Nb2C (P-3m1), +0.75% biaxial strain in the (10-10) plane by TM => atomic volume 14.1 Å³/atom
paramontroseite vanadium(IV) oxide (No. 62), +1% uniaxial strain parallel to [001] by PBEsol => atomic volume 10.5 Å³/atom; vs experimental value: unstrained VO2 (Pnma): volume = 11.21 Å³/atom (diffraction)
Ni2PdB (No. 63), +1% equibiaxial strain in (001) by MACE-MPA-0 (machine-learned potential) => atomic volume 10.7 Å³/atom
CaIn2BaCl6 (R3) by r²SCAN => atomic volume 33.7 Å³/atom